Calculated properties

We ran r²SCAN+U on a (-113)-oriented surface of copper manganese aluminum oxide (CuMn2AlO6) [P-1] (on: cation) and found that its adsorption energy of H2O on a metal or metalloid ion is -1.52 eV.
When the (310) surface of Mg4ZnS5 [I4/m] is calculated with r2SCAN meta-GGA, the surface energy is 0.45 J/m².
We ran r2SCAN meta-GGA on SiO2 [Ia-3d] and found that its volume is 14.4 Å³ per atom. In the lab, SiO2 (P3221) shows a volume of 12.57 Å³/atom (diffraction).
When magnesium beryllium sulfide (MgBeS2) [Pna2_1] is calculated with r2SCAN meta-GGA, the volume is 18.2 Å³ per atom.
We ran r2SCAN meta-GGA on the Y-Sn compound YSn3 [Amm2] and found that its net magnetic moment is 0.00 μB per atom.
When mercury hafnium nitride (Hg4Hf5N4) [P6_3/mmc] is calculated with r2SCAN meta-GGA, the volume is 15.5 Å³ per atom.
We ran r2SCAN meta-GGA on a neutral oxygen vacancy (VO) in lanthanum iridium oxide (La2Ir2O7) [Pnnm] (O-rich limit) and found that its formation energy is 2.73 eV.
When GeRu3Te2 [P63/mmc] is calculated with r2SCAN meta-GGA (remark: the magnetic order is undecided), the largest atomic moment is 0.39 μB, the magnetisation is 0.00 T, the size of the spin polarisation at Fermi level is 0.00 % and the lead of parallel spins over the best other order is -2 meV per magnetic atom.
We ran r²SCAN+rVV10 on the 2H-TaS2(0001) surface and found that its surface energy is 0.19 J/m².
We ran r²SCAN+rVV10 on RuAsTe [P2_1/c] and found that its formation energy is -0.49 eV per atom.
When Ag2Ga2Te3Se [C2] is calculated with r²SCAN+rVV10, the shear modulus is 17 GPa and the Young's modulus is 46 GPa.
We ran r²SCAN+rVV10 on wolframite-type InVO4 and found that its calculated band gap is 1.99 eV.
We ran r2SCAN meta-GGA on the Ta-W-Au compound Ta8W7Au6 [Fmmm] and found that its formation energy is -0.11 eV per atom.
We ran r2SCAN meta-GGA on AlO(OH) [Cm] and found that its volume is 8.2 Å³ per atom. Experiment gives AlO(OH) (Pnma) a volume of 7.38 Å³/atom (diffraction).
When Ba2Sr4Hf3O10S2 [Cmce] is calculated with r2SCAN meta-GGA, the electronic permittivity by r2SCAN is 4.13.
We ran r2SCAN meta-GGA on the Pd-Pt-Au-Hg compound Pd6PtAu2Hg9 [Cmmm] and found that its formation energy is -0.12 eV per atom.
We ran r2SCAN meta-GGA on a (20-21)-oriented surface of magnesium rhenium nitride (MgReN2) [P6_3/mmc] and found that its surface energy is 0.71 J/m².
We ran HSE06 hybrid DFT on wolframite-type ScTaO4 [P2/c] and found that its formation energy is -3.34 eV per atom.
We ran r2SCAN meta-GGA on erbium zinc silicide (Er2ZnSi3) [Fmmm] and found that its bulk modulus is 102 GPa.
We ran r²SCAN+rVV10 on the (010) surface of Pb2HfS4 [Pbam] and found that its ionization potential is 5.27 eV.
We ran r²SCANh on pyrochlore Nd2Ir2O7 (remark: 4f levels left out) and found that its calculated least direct gap is 0.60 eV. As measured, it has a band gap of 0.04 eV (pyrochlore, 5 K, optical conductivity).
When niobium vanadium oxide (NbV3O10) [P-4m2] is calculated with HSE06 hybrid DFT, the calculated least direct gap is 2.61 eV.
When hydrogen at an interstitial site (H_i) in MgAgAs-type TiPtGe is calculated with r²SCAN+rVV10, against HSE06's band edges, the defect's donor level, below the conduction-band bottom is 0.68 eV, the defect's acceptor level, above the valence-band top is 0.97 eV, the defect's deepest level, from the nearer band edge is 0.68 eV and the formation energy of interstitial H⁺ at the valence-band top is 1.09 eV.
When CuAu-ordered AgInSe2 [P-4m2] is calculated with r²SCAN+rVV10, the net magnetic moment is 0.00 μB per atom.
When CaCdBe(SO4)F4 [I-4m2] is calculated with HSEsol, the formation energy is -2.64 eV per atom.
When Ba2SrB3O3N3 [Cc] is calculated with HSE06 hybrid DFT, the calculated least direct gap is 4.05 eV, the calculated band gap with spin-orbit coupling is 4.05 eV, the density is 4.57 g/cm³ and the energy above competing phases is 42 meV/atom.
We ran r2SCAN meta-GGA on a (120)-oriented surface of lithium gallium selenide (LiGaSe2) [Pna2_1] and found that its surface energy is 0.43 J/m².
When NiTi13Sn2O32 [Immm] is calculated with r²SCAN+U, the bulk modulus is 214 GPa.
We ran r2SCAN meta-GGA on lithium scandium selenide (LiScSe2) [R-3m] and found that its net magnetic moment is 0.00 μB per atom.
When lithium scandium carbide (LiScC) [F-43m] is calculated with r2SCAN meta-GGA, the calculated band gap is 1.27 eV.
When GaZr2SiTe2 [P-4m2] is calculated with r2SCAN meta-GGA, the volume is 23.5 Å³ per atom.
When the Be-Zn compound BeZn3 [P6_3/mmc] is calculated with r²SCAN+rVV10, the net magnetic moment is 0.00 μB per atom.